platinum dibismuthide [C2/m] was studied in SevenNet-l3i5 (machine-learned potential), where its mean atomic volume equals 27 Å³ per atom. In experiments on PtBi2 (Pa-3), the volume is 25.09 Å³/atom (diffraction).

Within r²SCAN, HfTiCr4 [Pmma] is found to have a mean atomic volume of 14 Å³ per atom.

BiPOS2 [P4/nmm] was studied in MACE-MPA-0+D3(BJ) (machine-learned potential), where its mean atomic volume equals 18 Å³ per atom.

Within PBEsol, ruthenium monoboride [P-6m2] (under 4.5 GPa pressure) is found to have a mean atomic volume of 10 Å³ per atom.